Simulation summary

| Formula | Space group | System | Method | Remark | Result | expt. |
|---|---|---|---|---|---|---|
| Cu5InSe4 | P21 | - | r2SCAN+rVV10 | - | mean atomic volume 19 Å3/atom | - |
| MgCu2Lu2S5 | No. 63 | - | r2SCAN+rVV10 | - | heat of formation -1.5 eV/atom | - |
| Bi3Cr2 | No. 71 | - | r2SCAN+rVV10 | - | D_calc 9.67 g/cm³; energy above the lowest-energy combination of other phases 206 meV per atom; cohesive energy Ec 2.82 eV/atom; N(EF) 0.50 per eV per atom | - |
| FeCuBaF6 | No. 19 | - | r2SCAN+U | - | mean atomic volume 14 Å3/atom | - |
| (1 1 0) Sc2Zn3Ca3S9 surface | No. 15 | - | r²SCAN | - | ionisation energy 5.9 eV | - |
| Cs2CdGe4 | Fddd | - | HSE06 | - | calculated minimum direct band gap 1.88 eV; calculated band-gap energy (incl. SOC) 1.43 eV | - |
| ZrGe7 | No. 51 | - | r²SCAN | - | D_calc 5.99 g/cm³; energy above the lowest-energy combination of other phases 196 meV per atom; cohesive energy Ec 4.14 eV/atom; N(EF) 0.26 per eV per atom | - |
| soddyite (U2SiO8·2H2O) | - | - | r2SCAN+rVV10 | - | B0 65 GPa | - |
| RuCu3O5 | No. 2 | - | r²SCAN | - | D_calc 5.92 g/cm³; energy above the lowest-energy combination of other phases 93 meV per atom; cohesive energy Ec 4.39 eV/atom; N(EF) 0.14 per eV per atom | - |
| V2O5 | Cmm2 | no spin | r2SCAN+rVV10 | - | mean atomic volume 12 Å3/atom | V2O5 (Pmmn): volume 12.91 Å³/atom (diffraction) |
| Rh2Sc2FeCu3O9 | No. 187 | - | r2SCAN+U | - | modulus of elasticity in shear 50 GPa; E 136 GPa | - |
| Cu3Sn | Pmma | (111) surface | PBEsol | - | work function φ 4.3 eV | - |
| Ag2Cu2O5Se | No. 2 | - | r2SCAN+rVV10 | - | site magnetic moment (max.) 0.58 Bohr magnetons; volume magnetization μ0M 0.00 T; energy of the lowest non-ferromagnetic order relative to the ferromagnetic state -57 meV per magnetic atom | - |
| In3LuO6 | No. 14 | spin-unpolarized | r²SCAN | - | mean atomic volume 13 Å3/atom | - |
| PtRhMn2 | No. 139 | - | r²SCAN | - | modulus of elasticity in shear 84 GPa; E 214 GPa | - |
| ordered Sr0.5Ca0.5S | No. 129 | - | AFQMC on cohesion (against r2SCAN) | - | ΔE_coh (AFQMC − DFT) -0.07 eV/atom | - |
| WFe4Ba3Rb2O13 | No. 186 | - | r2SCANh | - | calculated energy gap 3.2 eV | - |
| RuCu2S3 | No. 59 | - | r2SCAN+rVV10 | the magnetic order is undecided | site magnetic moment (max.) 0.15 Bohr magnetons; volume magnetization μ0M 0.04 T; magnitude of the spin polarisation P at the Fermi energy 14 %; energy of the lowest non-ferromagnetic order relative to the ferromagnetic state 1 meV per magnetic atom | - |
| Ca2RuO6H3 | No. 146 | - | HSE06 | - | calculated energy gap 3.0 eV | - |
| Be3MgGeB3P3O18 | No. 188 | - | HSE06 | - | calculated minimum direct band gap 7.05 eV; D_calc 3.00 g/cm³; energy above the lowest-energy combination of other phases 48 meV per atom | - |
| TaAg2SbO6 | No. 44 | - | r²SCAN | - | D_calc 7.35 g/cm³; cohesive energy Ec 5.00 eV/atom | - |
| V2In2Te5 | No. 194 | - | r2SCAN+rVV10 | - | calculated minimum direct band gap 0.76 eV | - |
| SnZrGe | No. 123 | - | r²SCAN | - | heat of formation -0.3 eV/atom | - |
| ZrY2S5 | No. 62 | - | r2SCAN+rVV10 | - | D_calc 4.41 g/cm³; energy above the lowest-energy combination of other phases -28 meV per atom; cohesive energy Ec 5.97 eV/atom | - |
| ordered NiTe0.5S0.5 | No. 164 | - | r2SCAN+rVV10 | - | calculated energy gap 0.0 eV | - |
| NiB2O4 | No. 15 | - | HSE06 | - | net magnetic moment μ 0.0 μB/atom | - |
| AlMoO7P | No. 2 | - | r2SCAN+rVV10 | - | D_calc 4.03 g/cm³; energy above the lowest-energy combination of other phases 16 meV per atom; cohesive energy Ec 5.88 eV/atom | - |
| Co3Ac2O9 | No. 197 | - | HSE06 | - | calculated energy gap 2.0 eV | - |
| copper metaborate CuB2O4 | - | - | r2SCAN+U+rVV10 | - | heat of formation -2.2 eV/atom | - |
| FeTe2 | No. 12 | - | r2SCAN+rVV10 | - | mean atomic volume 24 Å3/atom | FeTe2 (Pnnm): volume 21.44 Å³/atom (diffraction) |
| In4NiC2 | No. 147 | - | r2SCAN+rVV10 | - | net magnetic moment μ 0.0 μB/atom | - |
| BaHg2As2O8 | No. 148 | - | r²SCAN | - | net magnetic moment μ 0.0 μB/atom | - |